Formula & Space group & measured & Functional & Average volume per atom [Å³/atom] \\
\hline
chalcostibite CuSbS$_2$ & Pnma & volume 20.69 Å³/atom (diffraction) & HSE06 hybrid DFT & 21.0 \\